First-principles data

* La3Sn4 [Cmcm]: r²SCAN+SOC density of states within about 0.4 eV of the Fermi level 0.441 states/eV per atom
* ZnCdMg$_{4}$O$_{6}$ [P$\bar{3}$m1, #164], +2% uniaxial strain along [11-20]: DFT (PBEsol) electron effective mass 0.35 m_e
* HfZrSi4 [Amm2]: DFT (PBE) density of states within about 0.2 eV of the Fermi level 0.234 states/eV per atom
* cadmium germanium arsenide [Amm2, #38], +1% biaxial strain in the (001) plane: DFT (PBE) lattice constant a 8.567 Å, lattice constant b 8.470 Å, lattice constant c 11.93 Å, density 5.138 g/cm³, mean distance to the nearest neighbour 2.523 Å, shortest distance from Ge to its first shell of neighbours 2.463 Å [measured: unstrained CdGeAs2 (I-42d): density = 5.61 g/cm³ (298 K, pycnometry)]
* MnZr$_{6}$Te$_{2}$ [P$\bar{6}$2m, #189]: DFT (PBE) (remark: doubtful) volume 21.4 Å³/atom
* CdGeNSb [P3m1, #156]: DFT (PBE) (remark: without LO-TO splitting) highest zone-center phonon 615 cm-1
* orthorhombic zinc germanium nitride: rSCAN electron effective mass 0.18 m_e
* AlNbO4 [P-4m2]: DFT (r2SCAN) lowest optical phonon at the zone centre (negative if imaginary) 14.02 cm⁻¹
* YRbOTe [Pmm2, #25], -1.5% biaxial strain in the (001) plane: PET-OMat-S+D3(BJ) (machine-learned potential) volume 32.6 Å³/atom
* VInSe$_{4}$ [P2$_{1}$/c, #14], no spin: WC (remark: doubtful: it includes the strain energy of another functional's geometry) energy relative to the ferromagnetic start 107.5 meV per V atom
* RuNb [R$\bar{3}$m, #166]: DFT (PBE) density of states within about 0.2 eV of the Fermi level 1.245 states/eV per atom, mean Fermi velocity 4.309 10⁵ m/s
* aluminum arsenide, +2% biaxial strain in the (111) plane: PET-MAD-S 1.6 (machine-learned potential) volume 23.6 Å³/atom [measured: unstrained AlAs (F-43m): volume = 22.67 Å³/atom (diffraction)]
* fluorite-type lanthanum dihydride [Fm$\bar{3}$m, #225]: DFT (PBEsol) lowest optical phonon at the zone centre (negative if imaginary) 840.3 cm⁻¹
* GaSc$_{2}$YN$_{4}$ [P2/m, #10]: PET-MAD-S 1.6+D3(BJ) (machine-learned potential) volume 11.7 Å³/atom
* CdPbTe$_{2}$ [R$\bar{3}$m, #166], +0.75% biaxial strain in the (0001) plane: DFT (PBEsol) volume 30.3 Å³/atom
* NiCa$_{2}$H$_{4}$ [Cmmm, #65]: PET-OMat-S (machine-learned potential) volume 12.6 Å³/atom
* InCuBr$_{4}$ [C2/m, #12], at 1.5 GPa: PBE+D3(BJ) volume 25.2 Å³/atom
* Sn$_{2}$InAgLi$_{4}$ [R$\bar{3}$m, #166], +0.75% uniaxial strain along [11-20]: DFT-LDA calculated band gap 0.00 eV
* AlInSb$_{2}$ [P3m1, #156]: WC electron effective mass 0.04 m_e
* HfZrRe2Si2 [Amm2]: DFT (PBE) lattice constant a 6.837 Å, lattice constant b 12.09 Å, lattice constant c 6.979 Å, density 12.06 g/cm³, mean distance to the nearest neighbour 2.592 Å
* VGaY$_{2}$O$_{7}$ [Cm, #8], -2.25% uniaxial strain along [010], other dimensions held: DFT (PBEsol) energy relative to the unstrained cell 3.785 meV/atom, uniaxial stress, positive in tension -3.387 GPa
* Ga$_{2}$In$_{2}$S$_{3}$Te, two-dimensional crystal: DFT (PBEsol) electron affinity 4.10 eV
* α-alumina, -1.2% biaxial strain in the (0001) plane: GLLB-SC calculated smallest direct gap 9.612 eV [measured: unstrained Al2O3 (R-3c): band gap = 8.8 eV]
* Cd2ZnTe3 [Cm], -0.5% uniaxial strain along [001]: mBJ hole mass (harmonic mean over directions) 0.322 m_e